G0W0@r²SCAN, with spin-orbit coupling where it matters, averaged at 300 K, over all directions gives Ag2ZnSnS4 in I-42m an average hole effective mass (G0W0) of 0.834 m_e.
r²SCAN+rVV10 gives chalcopyrite MgSiP2 an E_form of -0.5 eV per atom.
r2SCAN gives the Ir3B2(331) surface in No. 43 a specific surface energy of 2.2 J m⁻².
r2SCAN gives SnMnF6 in No. 148 (remark: without scattering by spins) a κ_lat along the a axis at 300 K from the phonon Boltzmann equation in r2SCAN of 3.17 W m⁻¹ K⁻¹, a phonon thermal conductivity along b at 300 K from r²SCAN Boltzmann transport calculations of 3.17 W m⁻¹ K⁻¹, a c-axis lattice thermal conductivity at 300 K from the Boltzmann transport equation with r2SCAN of 4.37 W m⁻¹ K⁻¹, a lattice contribution to the thermal conductivity at 300 K (directional average, single isotope per element, r2SCAN + BTE) of 3.57 W m⁻¹ K⁻¹ and a largest eigenvalue of κ_lat (r2SCAN, phonon BTE, T = 300 K) of 4.37 W m⁻¹ K⁻¹.
r2SCAN gives Mn2CuAl3 in Cmmm a calculated density of 5.22 g/cm³, a formation energy with respect to competing phases of 9 meV/atom, a cohesion energy of 3.81 eV per atom and a D(EF) of 0.30 per eV per atom.
r2SCAN predicts that BeZnO2 in No. 122 has a calculated density of 4.93 g/cm³, a formation energy with respect to competing phases of 43 meV/atom and a cohesion energy of 5.00 eV per atom.
r2SCAN predicts that YFe10Si2 in Immm has a calculated density of 6.94 g/cm³, a formation energy with respect to competing phases of 38 meV/atom, a cohesion energy of 4.81 eV per atom and a D(EF) of 0.59 per eV per atom.
r²SCAN+rVV10 gives Ca2TeCl2 in No. 164 a κ_lat along the a axis at 300 K from the phonon Boltzmann equation in r2SCAN of 2.00 W m⁻¹ K⁻¹, a phonon thermal conductivity along b at 300 K from r²SCAN Boltzmann transport calculations of 2.00 W m⁻¹ K⁻¹, a c-axis lattice thermal conductivity at 300 K from the Boltzmann transport equation with r2SCAN of 2.25 W m⁻¹ K⁻¹, a phonon mean-free-path at a normalised accumulated thermal conductivity of 0.5 at 300 K (Peierls–Boltzmann equation, r²SCAN) of 10.4 nm, a lattice contribution to the thermal conductivity at 300 K (directional average, single isotope per element, r2SCAN + BTE) of 2.10 W m⁻¹ K⁻¹ and a proportion of heat-carrying phonon scattering due to four-phonon interactions in an r2SCAN BTE calculation at 300 K of 13.0 %.
HSE06, on the structure from r²SCAN+D4, of the electrons alone, at long wavelengths predicts that HgP2 in No. 164 has a birefringence Δn calculated with HSE06 of 1.315 and a n_HSE06 of 4.356.
r2SCAN gives InScSe3 in No. 36 (carriers: electrons, per-atom: 0.05) a r2SCAN superconducting transition temperature at a doping of 0.05 electrons per atom of 0.6 K, a superconducting critical temperature Tc at an electron doping of 0.05 per atom (anisotropic theory, r2SCAN) of 0.8 K, a λ (r2SCAN, electron doping of 0.05 e/atom) of 0.43 and an α²F-weighted log-average phonon energy from r2SCAN with 0.05 excess electrons per atom of 9.8 meV.
r²SCANh predicts that In2Sc4O9 in No. 165 has a net magnetic moment μ of 0.0 μB/atom.
r2SCAN gives CrNaSe2 in No. 166 an E_form of -1.1 eV per atom.
r²SCAN+rVV10 gives SnIn2ZnP4 in No. 121 a calculated density of 4.67 g/cm³, a formation energy with respect to competing phases of 8 meV/atom and a cohesion energy of 3.38 eV per atom.
r²SCAN+U predicts that Mo2WO6 in No. 136 has a phonon mean free path at 50% cumulative lattice thermal conductivity at 300 K (BTE, r2SCAN+U) of 119.0 nm and a four-phonon contribution to the total scattering rate of heat-carrying phonons at 300 K (BTE, r2SCAN+U) of 3.0 %.
r²SCAN+U+rVV10 predicts that WMnO4 in No. 13 has an average volume per atom of 11 Å³ per atom. In experiments on WMnO4 (P2/c), the volume is 11.58 Å³/atom (diffraction).
r2SCAN gives Cu3Ni in No. 65 a width of the hyperbolic energy window of 0.00 eV, a CIE 1976 a,b chroma of 5, a lightness L* of 85.6, an a* value of 0.00, a CIELAB b* of 5 and a minimum plasma energy over polarizations of 6.55 eV.
r2SCAN predicts that the (310) surface of Y2O2Te in C2/c has a specific surface energy of 0.8 J m⁻².
r²SCAN, with a core hole gives Magnéli phase V6O11 a mean O 1s core-level binding energy from core-hole calculations of 529.45 eV and a span of 1s XPS binding energies over all oxygen sites of 0.75 eV.
r2SCAN predicts that the chalcopyrite InLiTe2(110) surface has a specific surface energy of 0.3 J m⁻².
r2SCAN predicts that the Mg5Y3(021) surface in No. 65 has a specific surface energy of 1.0 J m⁻².
Boltzmann equation in r²SCAN, with Cu's mass set to 39.3 predicts that CuSr2O2Cl in No. 166 (temperature: 300, mass of: Cu, mass: 39.3) has an orientation-averaged phonon thermal conductivity at 300 K from the Boltzmann transport equation using r²SCAN and a modified mass for one element of 5.19 W m⁻¹ K⁻¹, a r2SCAN Boltzmann-transport lattice thermal conductivity κl along the best-conducting direction at 300 K after mass substitution on one element of 5.63 W m⁻¹ K⁻¹, a minimum over directions of the lattice thermal conductivity κl at 300 K from r2SCAN Boltzmann transport with mass substitution on one element of 4.32 W m⁻¹ K⁻¹, a ratio of maximum to minimum directional lattice thermal conductivity at 300 K from the Boltzmann transport equation with r2SCAN and an altered atomic mass for one element of 1.30, an isotopically pure average lattice thermal conductivity at 300 K (r2SCAN, BTE, one element's mass changed) of 5.23 W m⁻¹ K⁻¹ and a mean relative phonon linewidth at 300 K (BTE, r2SCAN, one element's mass changed) of 1.80 %.
phonons alone in r²SCAN, at 300 K predicts that Sc4Rh7Ge6 in Im-3m has a r2SCAN electron mean free path at 300 K of 5.5 nm.
r2SCAN gives the (121) surface of RbNbTeO6 in Imma (remark: perhaps lowered by a distortion) a specific surface energy of 1.0 J m⁻².
HSE06 gives AgLuSe2 in No. 19 an average volume per atom of 24 Å³ per atom.